Computed values

1. CaSb (P6$_3$/mmc), under biaxial strain of +3% in the (0001) plane: GGA-PBEsol (remark: doubtful: the k-mesh, or the interpolation on it, may be too coarse) E(ε) − E(0) 15.50 meV atom⁻¹, half-trace of the in-plane stress tensor (compression negative) 2.457 GPa
2. AlS (aluminium monosulfide) (P$\bar{3}$m1): HSE06+D3 elastic stiffness c33 22.61 GPa, elastic stiffness c44 3.90 GPa, Poisson's ratio ν$_H$ in the Hill approximation 0.267
3. SnMoTe$_4$ (Cm): r2SCAN+rVV10 theoretical band gap 0.00 eV
4. Nb2MoRu4Ag (P4/mmm), -3% biaxial strain in the (001) plane, other dimensions held: r²SCAN DOS within ~0.2 eV of E$_F$ 0.712 states/eV per atom, E(ε) − E(0) 50.15 meV atom⁻¹, half-trace of the in-plane stress tensor (compression negative) -18.14 GPa
5. HfPt$_2$Ni (I4/mmm): GGA-PBEsol DOS within ~0.2 eV of E$_F$ 0.542 states/eV per atom, average Fermi velocity 3.575 10⁵ m/s, G$_{Hill}$ 98.80 GPa, Hill Young's modulus E$_H$ 260.1 GPa, elastic stiffness c11 313.0 GPa, elastic stiffness c12 198.4 GPa
6. CsLiAg4Bi2 (P3m1): MACE-MPA-0 (machine-learned potential) cell volume per atom 29.5 Å³/atom
7. weberite-type Gd$_3$NbO$_7$ (C222$_1$), at 5 GPa: HSE net magnetization 1.91 μB/atom
8. V5Mo (P-3m1): HSE (remark: doubtful: it relaxed to a cell whose proportions differ from the given one's by over 8%) DOS within ~0.2 eV of E$_F$ 0.851 states/eV per atom, G$_{Hill}$ 54.05 GPa, Hill Young's modulus E$_H$ 149.6 GPa, elastic stiffness c11 290.2 GPa, elastic stiffness c12 207.1 GPa, elastic stiffness c13 174.2 GPa
9. ordered Sn$_{0.5}$Si$_{6.5}$Pb (P$\bar{4}$2m): GGA-PBEsol lowest zone-centre optic mode frequency (negative when imaginary) 52.86 cm-1
10. Na4TiVF10 (C2/m): r²SCAN (remark: doubtful: it includes the strain energy of another functional's geometry) formation energy -3.26 eV per atom
11. rhombohedral Lu$_6$UO$_{12}$: HSE theoretical minimum vertical band gap 3.673 eV
12. Ag2HgGeO4 (Aem2): HSE theoretical band gap 0.58 eV
13. Pb4SnSe3Te2 (I4mm), +2% biaxial strain in the (001) plane: sX-LDA theoretical band gap 0.58 eV
14. LiMoPO (Pmma), under biaxial strain of +2.4% in the (100) plane: vdW-DF2 DOS within ~0.2 eV of E$_F$ 0.670 states/eV per atom
15. KMgIrCl$_6$ (P312): r²SCAN theoretical minimum vertical band gap 2.606 eV
16. InS (indium(II) sulfide) (Pnnm): MACE-MPA-0 (machine-learned potential) cell volume per atom 24.9 Å³/atom [experimental value: volume 23.29 Å³/atom (diffraction)]
17. Pb2SnZr3O9 (Cmmm): r²SCAN crystallographic density D$_x$ 7.315 g/cm^3, average nearest-neighbor distance 2.202 angstrom, lattice parameter along the a axis 5.891 angstrom, b-axis length 17.68 angstrom, cell parameter along the c axis 4.144 angstrom, ⟨d$_{NN}$⟩ (Zr site, 6-fold coordination) 2.083 angstrom
18. MnOsSe$_2$ (P$\bar{4}$m2): MS0 net magnetization 0.62 μB/atom
19. ordered Fe$_3$Ga$_{0.5}$In$_{0.5}$ (P4/mmm): BEEF-vdW formation energy 0.02 eV per atom
20. Ga$_3$VO$_7$ (R3m): G0W0+BSE E$_b$ (lowest direct exciton) 1.670 eV, optical gap (lowest bright exciton) 4.392 eV, refractive index at λ = 589 nm from the Bethe–Salpeter equation 2.001
21. Be4ZnSe5 (I-4m2): GGA-PBEsol CBM effective mass 0.40 mₑ
22. LuFe$_2$CoC (P4/mmm): GGA-PBEsol lowest zone-centre optic mode frequency (negative when imaginary) 139.9 cm-1
23. C14H16Cu2N8S4 (P-1), at 1 GPa: HSE06+D3(BJ) maximum site-projected spin moment 0.592 μ_B
24. VMnAl$_2$ (P4/mmm): SevenNet-0 (machine-learned potential) formation energy -0.23 eV per atom